First-principles data

monoclinic Sc3SbSe6 in C2/m | diffusion Monte Carlo on cohesion (with LDA's fixed nodes, against r2SCAN+rVV10) | correction by diffusion Monte Carlo to the cohesive energy: -0.22 eV per atom
KNaThF6 in P-3 | HSE06 hybrid DFT | calculated band gap: 9.30 eV
trigonal Tl3InCl6 in P-3 | HSEsol | calculated least direct gap: 4.46 eV | density: 4.39 g/cm³ | energy above competing phases: 12 meV/atom
Cu2Mn3O8 in C2/m, compare: mixture | DFT-LDA | volume in LDA: 9.41 Å³ per atom | formation energy in LDA: -1.555 eV per atom | largest moment on an atom in LDA: 2.21 μB; vs measured: volume = 10.04 Å³/atom (diffraction)
IrGa2 in Cmcm | DFT (PBE) | magnetic moment: 0.00 μB per atom
tetragonal Ta2WOs5B2 in P4/mbm | DFT (PBE) | formation energy: -0.32 eV per atom
tetragonal ferrous oxide in I4/mmm | r2SCAN+U | calculated least direct gap: 2.14 eV
orthorhombic FeThS3 in Cmcm | r2SCAN meta-GGA | largest atomic moment: 3.34 μB | magnetisation: 0.00 T | lead of parallel spins over the best other order: -74.7 meV per magnetic atom
MnFe(BO3)(CO3) in P2/c, transition: Néel | r2SCAN+U fit to orders | Curie-Weiss temperature by the fit to orders: -351 K | magnon bandwidth by the fit to orders: 39 meV | magnon speed by the fit to orders: 11.6 km/s
monoclinic MnB2O4 in P21, double counting: following, kelvin: 600 | PBEsol+DMFT at 600 K, paramagnetic | gap of the paramagnet by DMFT: 5.8 eV | paramagnet's largest lasting local moment along one axis by DMFT: 4.9 μB | largest instantaneous local moment along one axis by DMFT: 4.89 μB
rhombohedral BiGaF6 in R-3 | r2SCAN meta-GGA | density: 7.25 g/cm³ | energy above competing phases: 105 meV/atom | cohesive energy: 3.95 eV/atom
hexagonal K7As3 in P63/mmc | HSE06 hybrid DFT | formation energy: -0.38 eV per atom
monoclinic Na3Co2FeO6 in C2/m | r2SCAN meta-GGA | volume: 9.7 Å³ per atom
hexagonal ScFeGe in P-62m | r2SCAN meta-GGA | largest atomic moment: 2.79 μB | magnetisation: 0.00 T | size of the spin polarisation at Fermi level: 0.0 % | lead of parallel spins over the best other order: -9 meV per magnetic atom; vs measured: ordered moment = 0.53 μB (for Fe, at 4 K, by neutron diffraction, on a single crystal)
monoclinic NaBiO2 in C2/c | r2SCAN+rVV10 | volume: 15.1 Å³ per atom; vs measured: volume = 15.60 Å³/atom (diffraction)
hexagonal CaPb2F6 in P-62m | HSE06 hybrid DFT | calculated least direct gap: 4.32 eV | density: 7.25 g/cm³ | energy above competing phases: 51 meV/atom
tetragonal K2LiScP2 in P-4m2 | r2SCANh | formation energy: -0.97 eV per atom
RaSrI4 in I41/amd | HSEsol | formation energy: -1.91 eV per atom
TaWC2 in P63/mmc | r2SCAN meta-GGA | density: 15.11 g/cm³ | cohesive energy: 8.03 eV/atom | states at Fermi level: 0.44 per eV per atom
orthorhombic Nb3CAs in Pnma | r2SCAN meta-GGA | magnetic moment: 0.00 μB per atom
tetragonal Na5Mn24O48 in P4/m, element: Na | r2SCAN meta-GGA | calculated band gap with all the Na removed: 1.42 eV
tetragonal BaPaUO6 in P42/mmc | r2SCAN+U | formation energy: -3.66 eV per atom
orthorhombic V2MoB4 in Immm | r2SCAN meta-GGA | density: 6.47 g/cm³ | energy above competing phases: 51 meV/atom | cohesive energy: 6.38 eV/atom | states at Fermi level: 0.37 per eV per atom
orthorhombic V3CN in Fddd | r2SCAN meta-GGA | density: 5.93 g/cm³ | energy above competing phases: 56 meV/atom | cohesive energy: 6.15 eV/atom | states at Fermi level: 0.59 per eV per atom
monoclinic Sn3S13 in Cm | r2SCAN meta-GGA | calculated least direct gap: 0.97 eV
orthorhombic Y2Cu2O5 in Pna21 | r2SCAN meta-GGA | formation energy: -2.46 eV per atom; vs measured: formation enthalpy = -2210 kJ/mol (powder, 298.15 K)
double perovskite strontium chromium rhenium oxide in I4/m | r2SCAN meta-GGA | density: 7.11 g/cm³ | cohesive energy: 5.77 eV/atom | states at Fermi level: 0.26 per eV per atom
triclinic Rb2Li2SnO4 in P-1, gap: G0W0, wavelength: 589, thickness: 500 | r2SCAN meta-GGA | calculated Kane energy of the transition across the least direct gap: 0.58 eV
orthorhombic RbTiCl4 in Cmcm | r2SCAN+rVV10 | formation energy: -2.08 eV per atom
LaRhAl4 in Pmma, no spin | r2SCAN meta-GGA | volume: 19.1 Å³ per atom
monoclinic NaMnPd2O6 in C2 | r2SCAN+U | volume: 13.2 Å³ per atom
triclinic Ti8O11 in P1 | r2SCAN+U | formation energy: -2.98 eV per atom